Calculated properties

VNi3 (P63/mmc) by HSE06 → elastic stiffness c33 411.7 GPa, elastic stiffness c44 72.30 GPa, νH 0.310, vL (polycrystal) 6.559 km s⁻¹, aggregate shear-wave velocity VS 3.442 km s⁻¹, Debye temperature from elastic wave velocities 518.8 K
Sn8Ge3Pb5 (Pm) by PET-OMAD-S (machine-learned potential) → bulk modulus 38 GPa
FePt2Ni (P4/mmm), (001) biaxial strain, ε = +0.75% by HISS → computed VBM–CBM gap 0.00 eV
RbPbGeO3F (P-6m2) by mBJ (remark: doubtful) → conduction-band effective mass 0.66 m0
NbCoSn (P-62m) by PBEsol → V/N 15.9 Å^3/atom; vs measured: NbCoSn (F-43m): volume = 17.57 Å³/atom (diffraction)
In2Ga2AlSb5 (C2221), (001) biaxial strain, ε = +1% by WC → computed VBM–CBM gap 0.00 eV
HgAt2 (I-42d) by PET-MAD-S 1.6 (machine-learned potential) → V/N 44.7 Å^3/atom
InMn2Rh3 (P4/mmm) by PET-OMat-S (machine-learned potential) → enthalpy of formation -0.27 eV/atom
Pt2NiCuAl6 (Amm2) by PET-OMat-S (machine-learned potential) → V/N 14.3 Å^3/atom
MnFe3PtCo (Pmm2) by PBEsol (remark: doubtful; without LO-TO splitting) → highest Γ-point phonon frequency 265 cm^-1
Rb2PbCd2Se4 (C2/m), at 6 GPa by r2SCAN → d_max from Cd to its first coordination shell 2.752 Å, (V − V0)/V0 -14.68 %
KVCl6 (F-43m) by SevenNet-0 (machine-learned potential) (remark: without LO-TO splitting) → highest Γ-point phonon frequency 330 cm^-1
In2Al4As5P (P3m1) by r2SCAN → harmonic mean of the directional hole effective masses 0.266 m0, GH 38.71 GPa, isotropic Young's modulus in the Voigt–Reuss–Hill (VRH) scheme 98.28 GPa, elastic stiffness c11 126.6 GPa, elastic stiffness c12 48.13 GPa
Hf3Te (I-4) by WC → density of states within about 0.4 eV of the Fermi energy 0.674 states/eV per atom
La3GeS2 (C2/m), C2/m order by HSE06 (remark: doubtful: it includes the strain energy of another functional's geometry) → relative energy E_rel (reference: Immm ordering) 9.322 meV/atom
CoNiV2Sb4 (P-3m1), +1.5% biaxial strain in the (0001) plane, other dimensions held by r2SCAN (remark: doubtful: the average over energy may be far from the value at the Fermi level itself, and can even change the other way) → density of states within about 0.2 eV of the Fermi energy 0.776 states/eV per atom
TaTi2Mo3 (I4/mmm) by r²SCAN+SOC (remark: doubtful: it includes the strain energy of another functional's geometry) → enthalpy of formation -0.07 eV/atom
Sc5Sb (Cmmm), on the lattice of Ti5Sb by PBEsol → density of states within about 0.2 eV of the Fermi energy 1.281 states/eV per atom
BaSr2AlO4F (I4/mcm), -1.6% biaxial strain in the (110) plane by PBEsol → conduction-band effective mass 1.23 m0
Cs3MoO8 (I-42m) by HSE06 → computed VBM–CBM gap 3.40 eV
InSbH6 (Fm-3m) by r2SCAN → ρ_calc 3.340 g cm⁻³, mean distance to the closest neighbouring atom 1.938 Å, a 7.844 Å, H-site bond length averaged over the 2 nearest neighbours 1.961 Å
Sr2BiI (R-3m) by RS-DDH → computed VBM–CBM gap 1.83 eV
Cs2Na2HfS4 (C222) by PET-MAD-S 1.6 (machine-learned potential) → enthalpy of formation -1.58 eV/atom
TaIrNi2 (P4/mmm), lattice fixed to that of TaCoNi2 by HSE12s → magnetic moment 0.01 μB/atom